Calculated properties

Compound, Space group, Case, Theory, Remark, Result, observed
orthorhombic Ta₂O₅ (ditantalum pentoxide), #65, "(001)-plane biaxial strain: +1%, cell clamped out of plane", mBJ, doubtful, reciprocal of the direction-averaged inverse hole effective mass 2.696 m_e, -
monoclinic BiSb₃Se₄Te₂, #6, -, TPSS, -, calculated direct band gap 0.319 eV, -
InGa3O6, R-3, R-3 order with 12% unlike pairs, HSE06@PBE, -, calculated bandgap 3.40 eV, "In0.5Ga1.5O3 (alloy, monoclinic beta-Ga2O3 type (dominant), C2/m): band gap = 4.55 eV (film)"
PbBi₂Se₄, -, "2D form, in-plane uniaxial ε = +1%, ⊥ shortest lattice translation", SCAN, -, calculated direct band gap 1.329 eV, -
wurtzite AlN, P63mc, -, revPBE+D3(BJ), -, me* 0.33 m_e, -
HfN, P63/mmc, "+3% biaxial strain in the (0001) plane, other dimensions held", DFT (PBEsol), "doubtful: the k-mesh, or the interpolation on it, may be too coarse", D(E) averaged from about 0.2 eV below to about 0.2 eV above EF 0.254 states/eV per atom; Fermi-surface average of vF 5.096 10⁵ m/s, -
BaCaH4, Pmn21, -, DFT (r2SCAN), -, reciprocal of the direction-averaged inverse hole effective mass 1.352 m_e, -
Na3Cl2I, P-6m2, -, optB88-vdW, -, volume 26.5 Å³/atom, -
monoclinic TiSiO₄ (titanium orthosilicate), #3, -, DFT (PBEsol), -, volume 15.9 Å³/atom, -
hexagonal CdAl₂SnO₆, #187, -, DFT (PBEsol), -, D(E) averaged from about 0.2 eV below to about 0.2 eV above EF 0.111 states/eV per atom, -
tetragonal Pd₂PtNi₅, #123, -, SevenNet-l3i5 (machine-learned potential), -, C44 91.42 GPa; Poisson's ratio (Hill) 0.350; aggregate compressional wave velocity VP 4.868 km s⁻¹; aggregate shear-wave velocity VS 2.338 km s⁻¹; θD from the mean sound velocity 334.2 K, -
trigonal K₂Sb₂TiS₆, #147, -, DFT (PBEsol), -, B0 35 GPa, -
trigonal Ag₆TeSe₅, #156, +0.75% strain applied along the [0001] axis, DFT (PBEsol), -, mean lateral strain ε_lat -0.235 %, -
monoclinic Ni₂InSb, #4, at 4 GPa, MACE-MPA-0 (machine-learned potential), -, volume 16.1 Å³/atom, -
dhcp Al, P63/mmc, -, TPSS, -, D(E) averaged from about 0.2 eV below to about 0.2 eV above EF 0.399 states/eV per atom, -
SnGe3, P3m1, +3% shear strain between [1-100] and [11-20], DFT (PBEsol), without LO-TO splitting, highest-frequency Γ mode without LO–TO splitting 269 cm⁻¹, -
orthorhombic GeSi₃O₈, #65, (001) in-plane biaxial strain of +0.8%, DFT-LDA, -, reciprocal of the direction-averaged inverse hole effective mass 1.237 m_e; strain energy Es 1.585 meV/atom; avg. in-plane stress (+ = tension) 3.865 GPa, -
trigonal Mg₄As₂S, #156, "ordered, space group P3m1, 50% unlike pairs", PW91, -, volume 28.1 Å³/atom, -
CsCl-type lithium auride, #221, -, PET-OMat-S (machine-learned potential), -, volume 15.2 Å³/atom, -
tetragonal Mg₂TiCrO₆, #123, -, SevenNet-0 (machine-learned potential), without LO-TO splitting, highest-frequency Γ mode without LO–TO splitting 697 cm⁻¹, -
cubic GeI₄ (tetraiodogermane), #215, at the lattice parameters of SnI₄, r2SCAN+D3(BJ), -, average nearest-neighbor distance 2.517 Å; ⟨d⟩ from the Ge site to its 4 NNs 2.517 Å, -
trigonal WMoS₄, #164, at the lattice parameters of WMoSe₄, vdW-DF2, doubtful: the gap is so narrow that the bands may be crossed or inverted, calculated bandgap 0.11 eV, "unstrained WMoS4 (alloy, P63/mmc): band gap = 1.4 eV (photoluminescence at ambient conditions)"
monoclinic ScGaSi₂O₇, #5, -, DFT-LDA, -, me* 0.65 m_e, -
NiIrCo, P3m1, +3% shear strain between [0001] and [11-20], DFT (PBE), doubtful, D(E) averaged from about 0.4 eV below to about 0.4 eV above EF 1.372 states/eV per atom; largest local magnetic moment (spin contribution) 1.644 Bohr magnetons, -
orthorhombic Mg₂ScTa, #25, (001) in-plane biaxial strain of -2%, MACE-MPA-0 (machine-learned potential), -, volume 20.2 Å³/atom, -
Pt3Cu, Pmmm, +1.2% uniaxial strain along [001], DFT (PBE), -, calculated bandgap 0.00 eV, -
monoclinic Cd₄S₃Se, #6, -, DFT (PBEsol), -, reciprocal of the direction-averaged inverse hole effective mass 0.264 m_e, -
Sc2GaN3, P-3m1, -, vdW-DF-C09, -, volume 10.7 Å³/atom, -
La2ZnTi3O10, I-4m2, "+1.6% biaxial strain in the (110) plane, other dimensions held", DFT (PBE), -, calculated direct band gap 2.256 eV, -
tetragonal Ge₅Sn, #119, +0.75% strain applied along the [001] axis, DFT (PBEsol), -, volume 24.9 Å³/atom, -
hexagonal GaP (gallium monophosphide), #186, at the lattice parameters of InP, hybrid DFT (HSE06), -, calculated bandgap 0.37 eV, "unstrained GaP (zincblende, F-43m): band gap = 2.2 eV (300 K)"
tetragonal LaIrSi₃, #107, (110) in-plane biaxial strain of -2.25%, DFT (r2SCAN), -, lowest Γ-point phonon frequency excluding acoustic modes (imaginary reported as negative) 112.3 cm⁻¹, -